Nb$_{4}$In$_{3}$ in #139 by DFT-r2SCAN => average volume per atom 20 Å^3/atom
CaPb$_{4}$S$_{5}$ in #87 by DFT-PBEsol => average volume per atom 25 Å^3/atom
Cs3AlF6 in I4/mmm by vdW-DF-cx => average volume per atom 20 Å^3/atom; vs lab value: Cs3AlF6 (Fm-3m): volume 20.26 Å³/atom (diffraction)
Ta3Ir2PdGaAlIn in Pm, -0.75% uniaxial strain along [001] by DFT-PBEsol => electronic DOS in a window of about ±0.2 eV centered on the Fermi energy 0.457 states/eV per atom, strain energy per atom 0.726 meV/atom, uniaxial stress σ (positive in tension) -1.749 GPa
La$_{2}$Cu$_{3}$AlSn$_{4}$ in #115 by DFT (LDA) => electronic DOS in a window of about ±0.2 eV centered on the Fermi energy 0.238 states/eV per atom
SrPd2B2 in Fddd by PET-OMat-S (machine-learned potential) => formation energy per atom -0.2 eV per atom
Hf$_{2}$ZrS$_{4}$Te$_{2}$ in #156 by r²SCAN+D3(BJ) => unit-cell edge length a 3.733 Å, lattice constant c 18.64 Å, ρ$_{calc}$ 6.141 g/cm3, mean distance to the closest neighbouring atom 2.619 Å
FrAgCu$_{2}$S$_{2}$ in #12, C2/m-ordered, unlike-pair fraction 33% by PET-MAD-S 1.6 (machine-learned potential) (remark: doubtful: it relaxed to a cell whose proportions differ from the given one's by over 8%) => average volume per atom 30 Å^3/atom